Simulation summary

HSE06 run on cubic scandia [No. 206], N incorporated on the O sublattice (remark: shallow levels aren't counted) finished: highest stable charge = 4 e, lowest stable charge = -1 e
r2SCAN+rVV10 run on K3BS3 [No. 14], (100) facet, top layer K, then S, from the bulk band edges finished: ionization energy = 3.90 eV
r2SCAN+rVV10 run on Mn2Ba2Sb2O [No. 194] finished: calculated least direct gap = 1.34 eV, calculated band gap with spin-orbit coupling = 0.89 eV; vs experimental value: band gap = 0.59 eV (single crystal, transport gap)
r2SCAN with HSE06 band edges run on AlCuGeS4 [No. 82], Al-on-Ge antisite (remark: further charges may be stable) finished: zero phonon line (electron capture at charge 0) = 2.33 eV, relaxation energy (electron capture at charge 0) = 0.21 eV, mean phonon energy (electron capture at charge 0) = 38 meV, lower bound on the Huang Rhys factor (electron capture at charge 0) = 5.5, classical barrier to nonradiative capture (electron capture at charge 0) = 5.42 eV, emission peak if radiative (electron capture at charge 0) = 2.12 eV
r2SCAN+rVV10 run on Cd0.875Zn0.125GeAs2 [No. 122], random solid solution finished: mean nearest neighbour distances (Cd–As) = 2.63 Å, mean nearest neighbour distances (Zn–As) = 2.49 Å
r2SCAN+U run on MnCaSi2O6 [No. 15], (11-1) facet, top layer CaO, then Si finished: surface energy = 1.06 J/m²
r2SCAN run on ZnPt2RhSc4 [No. 166], (01-12) facet, top layer 2 Sc, then 2 Pt finished: work function = 2.73 eV
r2SCAN with HSE06 band edges run on rhombohedral silver bismuth selenide [No. 166], interstitial Ag finished: transition level above valence band (+1/0) = 0.72 eV, transition level below conduction band (+1/0) = 0.00 eV
r2SCAN+rVV10 with HSE06 band edges run on aluminum selenide [No. 9], Be incorporated on the Al sublattice, Wyckoff position 4a (0, 0.08, 0) (remark: further charges may be stable) finished: transition level above valence band (0/-1) = 0.88 eV, transition level below conduction band (0/-1) = 2.09 eV
PBE0 run on beta-silicon nitride [No. 176], vacancy–Hf complex (V_N–Hf_Si) finished: binding energy (positive if they attract) (Hf_Si(0) + v_N(+3) → Hf_Si–v_N(+3)) = 1.00 eV, binding energy (positive if they attract) (Hf_Si(0) + v_N(+1) → Hf_Si–v_N(+1)) = 1.57 eV, binding energy (positive if they attract) (Hf_Si(0) + v_N(0) → Hf_Si–v_N(0)) = 2.28 eV, binding energy (positive if they attract) (Hf_Si(0) + v_N(-1) → Hf_Si–v_N(-1)) = 2.34 eV, binding energy (positive if they attract) (Hf_Si(-1) + v_N(-1) → Hf_Si–v_N(-2)) = 2.26 eV, binding energy (positive if they attract) (Hf_Si(-1) + v_N(-2) → Hf_Si–v_N(-3)) = 1.81 eV
HSE06 run on magnesium aluminate spinel [No. 227], Mg vacancy finished: emission width at 300 K (electron capture at charge -1) = 0.80 eV
HSE06 run on baddeleyite (zirconium dioxide), In incorporated on the Zr sublattice (remark: the host may rearrange around In_Zr(+1)) finished: net spin moment (charge +1) = 2 μB
r2SCAN run on Ag5LaBa2S6 [No. 12], (31-1) facet, top layer S, then Ag, from the bulk band edges finished: electron affinity = 3.06 eV
r2SCAN+rVV10 run on Ge2O7S [No. 31], (010) facet, top layer O (out of 3 O), then S, 2 O (out of 3 O) and O, from the bulk band edges finished: ionization energy = 9.56 eV
r2SCAN with HSE06 band edges run on barium calcium carbonate [No. 150], interstitial Ca, in the growth limit that most favours this defect (remark: further charges may be stable) finished: formation energy with Fermi level in mid gap = 2.42 eV
r2SCAN+rVV10 run on Bi-2212 [No. 37] finished: exfoliation energy = 23.0 meV/Å², exfoliation energy = 22 meV/atom, layer work function = 2.15 eV, layer thickness between outermost nuclei = 12.32 Å, layer strain when freed = 0.0 %
HSE06 run on wurtzite gallium nitride, Mg–Li complex (Mg_Ga–Li_Ga) (remark: the host may rearrange around Li_Ga–Mg_Ga(0)) finished: net spin moment (charge 0) = 1 μB
r2SCAN+rVV10 with HSE06 band edges run on barium hexathiohypodiphosphate [No. 14], H interstitial defect, in the growth limit that most favours this defect finished: formation energy with Fermi level at valence band top (charge +1) = -0.28 eV, formation energy with Fermi level at valence band top (charge 0) = 2.41 eV, formation energy with Fermi level at valence band top (charge -1) = 4.25 eV
r2SCAN run on CuTmAs2 [No. 129], (100) facet, top layer CuTmAs2, then CuTmAs2 finished: outer atoms move out from slab middle (Tm) = -0.27 Å, outer atoms move out from slab middle (Cu) = -0.34 Å
r2SCAN+rVV10 with HSE06 band edges run on alpha-GeTe [R3m], Al on Ge's site, in the growth that favours it most finished: formation energy with Fermi level in mid gap = 1.06 eV
r2SCAN with HSE06 band edges run on cubic ruthenium diselenide, Ru vacancy (remark: further charges may be stable) finished: unpaired electrons (charge +4) = 0.00, unpaired electrons (charge 0) = 0.00, unpaired electrons (charge -1) = 1, unpaired electrons (charge -2) = 0.00
r2SCAN run on orthorhombic Pt3Si, isolated Ga impurity (remark: it replaces Si) finished: heat of solution at saturation = -0.13 eV, change of volume = 1.2 Å³ per solute atom
HSE06 run on cubic cerium dioxide, Sc incorporated on the Ce sublattice (remark: the host may rearrange around Sc_Ce(+2)) finished: net spin moment (charge +2) = 3 μB
r2SCAN run on Nb12O29 [No. 12], neutral O vacancy, under O-rich growth conditions, 2a site at x = 0, y = 0, z = 0 finished: unrelaxed formation energy = 6.43 eV, change of net moment = 1.9 μB
r2SCAN+rVV10 run on Bi4Au3Nd3 [No. 220], (211) facet, top layer Au, then Bi, from the bulk band edges (remark: 4f levels left out) finished: ionization energy = 4.77 eV
r2SCAN with HSE06 band edges run on wurtzite zinc sulphide, S-on-Zn antisite, in the growth limit that most favours this defect finished: formation energy with Fermi level at valence band top (charge +3) = 1.92 eV, formation energy with Fermi level at valence band top (charge +2) = 1.54 eV, formation energy with Fermi level at valence band top (charge +1) = 1.75 eV, formation energy with Fermi level at valence band top (charge 0) = 2.40 eV, formation energy with Fermi level at valence band top (charge -1) = 4.35 eV, formation energy with Fermi level at valence band top (charge -2) = 6.51 eV
r2SCAN+rVV10 on a learned potential's paths run on wurtzite magnesium selenide [No. 186], Mg vacancy diffusion, ion charge: 2, path: the easiest finished: migration barrier = 0.76 eV
r2SCAN with HSE06 band edges run on Zn4Cu2Sr9O14 [No. 12], Sr vacancy, crystallographic site 4i, (x, y, z) = (0.19, 0, 0.07) (remark: further charges may be stable) finished: unpaired electrons (charge -1) = 1, unpaired electrons (charge -2) = 0.00
r2SCAN+U run on Co3BaO6 [No. 12], (10-1) facet, top layer 3 O, then BaCo3, from the bulk band edges finished: electron affinity = 3.85 eV
PBE0 run on ferroelectric orthorhombic hafnia, Mg–La complex (Mg_Hf–La_Hf) (remark: the host may rearrange around Mg_Hf(0)) finished: binding energy (positive if they attract) (La_Hf(-1) + Mg_Hf(0) → La_Hf–Mg_Hf(-1)) = 1.04 eV
r2SCAN run on cuprostibite (dicopper antimonide), (101) facet, top layer Cu, then Cu and Sb finished: surface energy = 0.90 J/m²
r2SCAN+rVV10 run on BeAg2SiTe4 [No. 82] finished: nearest neighbours (Be–Te) = 2.44 Å, nearest neighbours (Si–Te) = 2.54 Å, nearest neighbours (Ag–Te) = 2.76 Å